{"compound": "Pt2AgCu4Al3", "space_group": "Cm", "method": "r2SCAN meta-GGA", "N(E) within ~0.2 eV of EF [states/eV per atom]": 0.372}
{"compound": "Ni2AsSb (11-20) surface", "space_group": "P-6m2", "system": "5.6 Å film", "method": "DFT (PBEsol)", "N(E) within ~0.2 eV of EF [states/eV per atom]": 0.690}
{"compound": "CsZr2As2 (100) surface", "space_group": "I4/mmm", "system": "4.5 Å film", "method": "DFT (PBEsol)", "N(E) within ~0.2 eV of EF [states/eV per atom]": 1.310}
{"compound": "AuCuSn8", "space_group": "C222", "system": "(100) surface, 10.0 Å film", "method": "DFT (PBE)", "N(E) within ~0.2 eV of EF [states/eV per atom]": 0.472}
{"compound": "beta-cobalt", "method": "WC", "N(E) within ~0.2 eV of EF [states/eV per atom]": 1.137, "average electron speed at the Fermi level [10⁵ m/s]": 3.758, "spin polarization P close to the Fermi level [%]": -72.73, "largest local spin magnetic moment μ_spin [μB]": 1.643, "experiment": "Co (cubic close-packed (fcc), nanocrystalline, Fm-3m): ordered moment 1.8 μB (film, 21.6 nm, for Co, 300 K, SQUID magnetometry)"}
{"compound": "copper", "system": "(001) film, about 11 Å thick", "method": "rSCAN", "remark": "doubtful", "N(E) within ~0.2 eV of EF [states/eV per atom]": 0.276}
{"compound": "hcp technetium (10-10) surface", "system": "14.1 Å film", "method": "r²SCAN+rVV10", "remark": "doubtful", "N(E) within ~0.2 eV of EF [states/eV per atom]": 0.993}
{"compound": "Li3Ga2", "space_group": "R-3m", "system": "(0001) surface, 18.4 Å film", "method": "DFT (PBEsol)", "N(E) within ~0.2 eV of EF [states/eV per atom]": 0.356}
{"compound": "hexagonal niobium disilicide (0001) surface", "system": "10.9 Å film", "method": "DFT (PBE)", "N(E) within ~0.2 eV of EF [states/eV per atom]": 0.751}
{"compound": "Ag2In5 (100) surface", "space_group": "C2/m", "system": "10.0 Å film", "method": "DFT-LDA", "remark": "doubtful: the cells may differ in a second way, such as a distortion that only some of them made, so their differences needn't come from the stated change", "N(E) within ~0.2 eV of EF [states/eV per atom]": 0.434}
{"compound": "Ni3Al4", "space_group": "C2/m", "method": "DFT (PBE)", "N(E) within ~0.2 eV of EF [states/eV per atom]": 0.510}
{"compound": "Fe2PtPd", "space_group": "Pmmm", "system": "(110) surface, 6.5 Å film", "method": "revPBE", "N(E) within ~0.2 eV of EF [states/eV per atom]": 0.842, "spin polarization P close to the Fermi level [%]": -67.36, "largest local spin magnetic moment μ_spin [μB]": 3.041}
{"compound": "C49 titanium disilicide (001) surface", "system": "7.1 Å film", "method": "r2SCAN meta-GGA", "N(E) within ~0.2 eV of EF [states/eV per atom]": 0.417}
{"compound": "WMoSi4 (100) surface", "space_group": "Cmmm", "system": "11.2 Å film", "method": "DFT-LDA", "N(E) within ~0.2 eV of EF [states/eV per atom]": 0.424}
{"compound": "vanadium nitride", "space_group": "P63/mmc", "method": "RPBE", "N(E) within ~0.2 eV of EF [states/eV per atom]": 0.531, "average electron speed at the Fermi level [10⁵ m/s]": 2.600}
{"compound": "Ta2ZnS4", "space_group": "P-3m1", "system": "sheet, 2 layers", "method": "DFT-LDA", "remark": "doubtful", "N(E) within ~0.2 eV of EF [states/eV per atom]": 0.127}